Q: What does LDA give for orthorhombic AgAuO₂ [Pmmm]?
A: The average volume per atom is 14.2 Å³/atom.

Q: What does GGA-PBEsol give for cubic Cu₃Ni [Pm3̄m]?
A: The average volume per atom is 11.0 Å³/atom.

Q: What does GGA-PBEsol give for SrCaAu2Ga2 [P-3m1]?
A: The average volume per atom is 22.4 Å³/atom.

Task: estimate the r2SCAN+D3(BJ) result for trigonal As₂Se₃ [P3̄m1] (+0.8% biaxial strain in the (0001) plane).
Answer: average volume per atom 23.5 Å³/atom
As measured, unstrained As2Se3 (P21/c) has a volume of 25.62 Å³/atom (diffraction).

Q: What does MS-B86bl give for tetragonal Pb₃MgSe₄ [P4/mmm]?
A: The average volume per atom is 27.8 Å³/atom.

Q: What does GGA-PBEsol give for hexagonal Hf₄ZnGeC₂ [P6̄m2]?
A: The average volume per atom is 15.8 Å³/atom.

Q: What does LDA give for trigonal GeZr₂S₃Se₃ [P3m1] (+0.75% biaxial strain in the (10-10) plane)?
A: The average volume per atom is 21.6 Å³/atom.

Q: What does PET-OMat-S (machine-learned potential) give for SbOF [R-3m]?
A: The average volume per atom is 16.1 Å³/atom.
Experimentally, SbOF (Pnma) has a volume of 16.62 Å³/atom (diffraction).

Task: estimate the PET-OMat-S (machine-learned potential) result for tetragonal MnCuAl₂ [P4/mmm] (remark: doubtful: it relaxed to a cell whose proportions differ from the given one's by over 8%).
Answer: average volume per atom 12.9 Å³/atom

Q: What does HSE give for tetragonal ZrTiPd [P4/nmm]?
A: The average volume per atom is 17.9 Å³/atom.

Q: What does rev-vdW-DF2 give for trigonal ordered Ta₀.₅Nb₀.₅S₁.₇₅Se₀.₂₅ [P3m1]?
A: The average volume per atom is 19.6 Å³/atom.

Task: estimate the MS2 result for tetragonal ordered Al₀.₅Ga₀.₅Te [P4/mmm].
Answer: average volume per atom 24.0 Å³/atom